{"formula": "CoLaPO", "sg": "P4/nmm", "xc": "DFT (r2SCAN)", "m(Co) [μB]": 0.63, "lab value": "ordered moment 0.295 μB (powder, for Co, dc magnetisation in the ferromagnetic phase)"}
{"formula": "AuCu3Y2", "sg": "Fmmm", "xc": "DFT (r2SCAN)", "400–700 nm absorption cross section per volume of a sphere in water in the small-particle limit [μm²/μm³]": 29, "700–1350 nm absorption cross section per volume of a sphere in water in the small-particle limit [μm²/μm³]": 3.5}